formula; space group; experiment; method; result
BaHgO2; P-6m2; BaHgO2 (P6322): volume = 20.59 Å³/atom (diffraction); DFT-r2SCAN; volume per atom 23.1 Å³/atom
Cu3Au-type MnPt3; -; saturation moment per atom = 1.03 μB (Cu3Au type, 77 K); DFT-PBE; net magnetic moment μ 1.06 μ_B/atom
pyrite-type tin dioxide; Pa-3; "SnO2 (rutile, P42/mnm): cohesive energy = 330 kcal/mol; SnO2 (tetragonal, hexagonal or orthorhombic): density = 6.95 g/cm³"; DFT-PBE; "mass per unit volume 7.25 g/cm³; decomposition energy (negative if stable) 102 meV per atom; cohesive energy E_c 4.65 eV atom⁻¹"
Cs4EuSi2Te6; P-31m; -; DFT-PBE; net magnetic moment μ 0.54 μ_B/atom
FeClF; P42/mmc; -; r2SCAN+U; calculated band-gap energy 3.70 eV
RuPdAl2; Fm-3m; -; DFT-r2SCAN; "mass per unit volume 8.02 g/cm³; cohesive energy E_c 5.24 eV atom⁻¹; N(E_F) 0.36 per eV per atom"
GdCoSi3; I4mm; -; DFT-r2SCAN; "largest site-resolved magnetic moment 7.02 μB; volume magnetization μ_0M 0.00 T; magnitude of the spin polarisation P at the Fermi energy 0.0 %; FM stabilisation energy against the most favourable competing order -6 meV per magnetic atom"
cubic tantalum carbide; -; volume = 11.04 Å³/atom (diffraction); r2SCAN+rVV10; volume per atom 11.1 Å³/atom
NiPdPt; P63mc; -; DFT-PBE; net magnetic moment μ 0.51 μ_B/atom
potassium silicide; P-43n; -; DD-r2SCANH; DD-r2SCANH minimum direct gap minus fundamental gap 0.00 eV
SrBiO2Br; Cmcm; -; G0W0 with spin-orbit coupling; calculated band-gap energy 4.73 eV
K2Sr(O2)2; I-42d; -; DD-r2SCANH with spin-orbit coupling; calculated band-gap energy 6.40 eV
Cu4SiAs2P6; P-1; -; r2SCANh; calculated band-gap energy 1.67 eV
Li2NiFeO4; P21; -; DFT-r2SCAN; net magnetic moment μ 0.00 μ_B/atom
NpAs; Pm-3m; NpAs (Fm-3m): ordered moment = 2.5 μB (for Np); DFT-PBE; "largest site-resolved magnetic moment 3.62 μB; volume magnetization μ_0M 1.08 T; magnitude of the spin polarisation P at the Fermi energy 95 %; FM stabilisation energy against the most favourable competing order 131 meV per magnetic atom"
LuSF; P63/mmc; density = 6.73 g/cm³ (hexagonal β, X-ray density); DFT-PBE; "mass per unit volume 6.57 g/cm³; decomposition energy (negative if stable) 40 meV per atom; cohesive energy E_c 5.67 eV atom⁻¹"